First-principles data

Task: estimate the AM05 result for a (0001)-oriented β-silicon nitride surface (thickness t = 4.4 Å).
Answer: conduction band minimum below the vacuum level 4.55 eV
Experiment gives Si3N4 (amorphous) an electron affinity of 2.1 eV.

Task: estimate the r2SCAN+rVV10 result for an atomically thin sheet of Pt1 S4 Sn1.
Answer: conduction band minimum below the vacuum level 4.96 eV

Task: estimate the r2SCAN+rVV10 result for the (001) surface of KSbS2 in C2/c (5.9 Å film).
Answer: conduction band minimum below the vacuum level 3.37 eV

Task: estimate the WC result for a (11-20)-oriented Hg2 Mg1 S3 surface in P3m1, trigonal (thickness t = 8.2 Å).
Answer: conduction band minimum below the vacuum level 4.54 eV

Q: What does rSCAN give for an atomically thin sheet of ordered In0.5Ga0.5S0.5Se0.5 in R3m, rhombohedral (1 layer thick) (remark: doubtful)?
A: The conduction band minimum below the vacuum level is 4.38 eV.

Q: What does PBE+D3 give for the (11-20) surface of Cd2AsCl in P3m1 (8.8 Å film)?
A: The conduction band minimum below the vacuum level is 4.38 eV.

Q: What does r2SCAN+D3(BJ) give for an atomically thin sheet of 3R-molybdenum disulphide (3-layer-thick film) (remark: doubtful)?
A: The conduction band minimum below the vacuum level is 4.46 eV.
In experiments on MoS2 (P63/mmc), the electron affinity is 4 eV.

Task: estimate the r2SCAN+D3(BJ)-ATM result for a (010)-oriented Nb1 O5 V1 surface in Cm, monoclinic (thickness t = 7.4 Å).
Answer: conduction band minimum below the vacuum level 4.97 eV

Task: estimate the optB88-vdW result for an atomically thin sheet of ordered AlSe0.5S0.5 in R3m, rhombohedral (3-layer-thick film) (remark: doubtful).
Answer: conduction band minimum below the vacuum level 4.21 eV

Task: estimate the r2SCAN+D3(BJ) result for a sheet of orpiment (As2S3) in P21/c (1 layer).
Answer: conduction band minimum below the vacuum level 3.57 eV

Task: estimate the PBE result for a (11-20)-oriented ordered CdS0.2Se0.4Te0.4 surface in R3m, rhombohedral (thickness t = 6.7 Å).
Answer: conduction band minimum below the vacuum level 4.09 eV

Task: estimate the r2SCAN result for an atomically thin sheet of Bi1 Ge2 Sb3 Te8 in Pm, monoclinic (1 layer thick) (remark: doubtful).
Answer: conduction band minimum below the vacuum level 4.09 eV

Q: What does HSE06@PBE give for the (110) surface of AlN in F-43m (10.9 Å film)?
A: The conduction band minimum below the vacuum level is 2.73 eV.
Experimentally, AlN (P63mc) has an electron affinity of 1.9 eV.

Task: estimate the HSE06@PBE result for a sheet of beta-InSe in P63/mmc (2 layers).
Answer: conduction band minimum below the vacuum level 4.37 eV
Measurements on InSe (layered, R3m) find an electron affinity of 4.45 eV (few layers).

Task: estimate the r2SCAN result for a (11-20)-oriented As4 Cd1 Ga4 S1 surface in R3m, rhombohedral (thickness t = 6.0 Å).
Answer: conduction band minimum below the vacuum level 4.57 eV

Q: What does LDA give for an atomically thin sheet of S1 Se1 Ti1 in P-3m1, trigonal (3-layer-thick film) (remark: doubtful: the reference from which the result counts may be unsound)?
A: The conduction band minimum below the vacuum level is 6.04 eV.

Q: What does PBEsol give for a (11-20)-oriented Cd2 P1 Sb1 Sr1 surface in P3m1, trigonal (thickness t = 6.8 Å)?
A: The conduction band minimum below the vacuum level is 3.66 eV.

Q: What does r2SCAN+D3(BJ) give for an atomically thin sheet of Hf1 S1 Se1 in C2/m, monoclinic (2-layer-thick film)?
A: The conduction band minimum below the vacuum level is 5.11 eV.

Task: estimate the r2SCAN result for a neutral Se vacancy (next to 1 Ga and 2 In) in a sheet of InGaSe2 (48-atom cell) (remark: doubtful).
Answer: conduction band minimum below the vacuum level 3.78 eV

Task: estimate the PBEsol result for the (010) surface of SnGe4Se2Te3 in Cm (6.2 Å film).
Answer: conduction band minimum below the vacuum level 4.31 eV

Q: What does PBE0@PBE give for the (110) surface of LiZnP in F-43m (10.2 Å film)?
A: The conduction band minimum below the vacuum level is 2.40 eV.

Q: What does revPBE give for a film with its surfaces parallel to the (001) planes of SrS (strontium sulfide) (approximately 12 Å thick)?
A: The conduction band minimum below the vacuum level is 1.77 eV.

Task: estimate the PBE+D3(BJ) result for an atomically thin sheet of Sb2Se3 (antimony triselenide) in Pnma, orthorhombic (1 layer thick).
Answer: conduction band minimum below the vacuum level 4.36 eV
When Sb2Se3 (Pnma) is measured, the electron affinity is 4.15 eV.

Q: What does HSE06 give for an atomically thin sheet of Bi1 Sb3 Se1 Te5 in Cm, monoclinic (1 layer thick)?
A: The conduction band minimum below the vacuum level is 4.19 eV.

Task: estimate the RPBE result for a film with its surfaces parallel to the (110) planes of AlSb (aluminum antimonide) (about 9 Å thick, with arsenic in place of the outermost antimony).
Answer: conduction band minimum below the vacuum level 3.93 eV

Task: estimate the PBE result for a (010)-oriented Cu1 In1 S1 Se1 surface in Cc, monoclinic (thickness t = 8.1 Å).
Answer: conduction band minimum below the vacuum level 4.41 eV

Q: What does PBE give for a (100)-oriented Os1 S1 Sn1 surface in Pmn21, orthorhombic (thickness t = 6.1 Å)?
A: The conduction band minimum below the vacuum level is 4.19 eV.

Q: What does HSE06@PBE give for a (110)-oriented rutile germania surface in P42/mnm, tetragonal (thickness t = 12.5 Å)?
A: The conduction band minimum below the vacuum level is 6.05 eV.

Q: What does PBE give for a sheet of Sc2Sb2Se4TeS (remark: doubtful)?
A: The conduction band minimum below the vacuum level is 3.83 eV.

Task: estimate the rev-vdW-DF2 result for an atomically thin sheet of Bi1 Sb1 Se1 Te2 in R3m, rhombohedral (3-layer-thick film) (remark: doubtful).
Answer: conduction band minimum below the vacuum level 4.65 eV

Task: estimate the HSE06 result for a (11-20)-oriented ordered Ga0.6Al0.4P surface in R3m, rhombohedral (thickness t = 7.8 Å).
Answer: conduction band minimum below the vacuum level 3.94 eV

Q: What does PBEsol give for a (100)-oriented Ga1 In2 P3 surface in I-4m2, tetragonal (thickness t = 10.1 Å)?
A: The conduction band minimum below the vacuum level is 4.28 eV.